Task: estimate the LDA result for a (112̄0) slab of CaFI (space group P6₃/mmc) (8.3 Å film).
Answer: electron affinity (EA) 1.92 eV

Q: What does HSE06@PBE give for a (100) slab of As₂Ga₃P (space group I4̄m2) (5.9 Å film)?
A: The electron affinity (EA) is 4.66 eV.

Q: What does HSE03 give for a phosphorus dopant on a selenium site in a sheet of molybdenum diselenide (MoSe₂) (4.17% P)?
A: The electron affinity (EA) is 5.37 eV.

Q: What does LDA+U give for a film with its surfaces parallel to the (001) planes of magnesium oxide (MgO) (about 8 Å thick)?
A: The electron affinity (EA) is 1.88 eV.

Task: estimate the PBEsol result for a neutral sulfur vacancy (next to 1 Hf and 2 Sn) in a sheet of Hf₂S₆Sn (27-atom cell) (remark: doubtful).
Answer: electron affinity (EA) 5.36 eV

Task: estimate the HSE06@PBE result for the (010) surface of InAlN2 (space group Pmc21) (17.3 Å film).
Answer: electron affinity (EA) 3.88 eV

Task: estimate the PBEsol result for a sheet of WS2 (space group P63/mmc) (2 layers).
Answer: electron affinity (EA) 3.99 eV
Measurements on WS2 (R3m) find an electron affinity of 3.62 eV (film, 1 layer, inverse photoemission with UPS).

Q: What does PBE give for a film with its surfaces parallel to the (100) planes of FPSrZn (about 8 Å thick)?
A: The electron affinity (EA) is 2.57 eV.

Task: estimate the vdW-DF result for an ultrathin sheet of Hf₂S₃Se₃Ti (space group Cm) (1 layer).
Answer: electron affinity (EA) 5.52 eV

Task: estimate the PBE0@PBE result for an ultrathin sheet of Al₄Ga₂SSe₅.
Answer: electron affinity (EA) 3.26 eV

Q: What does HSE06@PBE give for a (110) slab of GaK₃P₂ (space group C2/c) (14.6 Å film)?
A: The electron affinity (EA) is 2.17 eV.

Task: estimate the PBEsol result for a (010) slab of CdO₂Zn (space group Cm) (8.5 Å film).
Answer: electron affinity (EA) 5.14 eV

Task: estimate the LDA result for a (112̄0) slab of Al₃AsP₂ (space group P3m1) (5.9 Å film).
Answer: electron affinity (EA) 5.37 eV

Q: What does MS2 give for S substituting for Se in a sheet of Sb2SeTe2 (1 in 7) (remark: doubtful)?
A: The electron affinity (EA) is 4.27 eV.

Task: estimate the r2SCAN+rVV10 result for a sheet of Sb2Se3 (space group Pnma) (1 layer).
Answer: electron affinity (EA) 4.32 eV
Experiment gives Sb2Se3 (Pnma) an electron affinity of 4.15 eV.

Q: What does LDA give for a (111) slab of potassium hexachloropalladate(IV) (K₂PdCl₆) (space group Fm3̄m) (23.0 Å film)?
A: The electron affinity (EA) is 5.93 eV.

Q: What does r2SCAN give for a (001) slab of α-cristobalite silica (space group P4₁2₁2) (10.6 Å film)?
A: The electron affinity (EA) is 4.35 eV.
Measurements on SiO2 (amorphous) find an electron affinity of 0.9 eV (300 K, approximate).

Q: What does PBE give for the (11-20) surface of ScInAlN3 (space group P3m1) (9.4 Å film)?
A: The electron affinity (EA) is 3.56 eV.

Q: What does PBE give for the (110) surface of rutile ZnF2 (space group P42/mnm) (13.3 Å film)?
A: The electron affinity (EA) is 5.10 eV.

Task: estimate the PBE result for a (110) slab of sodium lanthanum sulfide (NaLaS₂) (space group I4₁/amd) (6.1 Å film).
Answer: electron affinity (EA) 2.24 eV

Q: What does PBE give for the (010) surface of NbVO5 (space group Cm) (7.4 Å film)?
A: The electron affinity (EA) is 5.13 eV.

Q: What does RPBE give for a (010) slab of HfO₄Sn (space group P2₁/m) (6.9 Å film)?
A: The electron affinity (EA) is 3.66 eV.

Q: What does PBE0@PBE give for a (112̄0) slab of AlInS₃ (space group R3c) (6.3 Å film)?
A: The electron affinity (EA) is 4.22 eV.

Q: What does PBE0@PBE give for a (010) slab of beta-AsLiSe₂ (13.5 Å film)?
A: The electron affinity (EA) is 4.09 eV.

Q: What does HSE06 give for a (112̄0) slab of AlGaIn₃Sb₅ (space group R3m) (9.0 Å film)?
A: The electron affinity (EA) is 3.69 eV.

Q: What does rVV10 give for an ultrathin sheet of orthorhombic germanium monosulfide (1 layer)?
A: The electron affinity (EA) is 3.37 eV.
In the lab, GeS (Pnma) shows an electron affinity of 4.11 eV (photoemission ionisation energy minus band gap).

Q: What does PBE0@PBE give for a (112̄0) slab of Cd₂SSe (space group P3m1) (6.3 Å film)?
A: The electron affinity (EA) is 3.46 eV.

Q: What does HSE06@PBE give for a (101̄0) slab of 2H-zinc selenide (10.5 Å film)?
A: The electron affinity (EA) is 3.65 eV.
In experiments on ZnSe (cubic, F-43m), the electron affinity is 4.09 eV.

Q: What does HSE06@PBE give for an ultrathin sheet of BiSbSeTe₂ (space group R3m) (2 layers) (remark: doubtful)?
A: The electron affinity (EA) is 4.23 eV.

Q: What does HSE06@PBE give for a (010) slab of cerussite (lead carbonate) (space group Pnma) (5.2 Å film)?
A: The electron affinity (EA) is 2.48 eV.

Q: What does HSE06@PBE give for the (010) surface of SnSiO4 (space group Cmmm) (9.7 Å film)?
A: The electron affinity (EA) is 5.26 eV.

Task: estimate the PBE result for a (112̄0) slab of In₂PSb (space group R3m) (8.9 Å film).
Answer: electron affinity (EA) 4.00 eV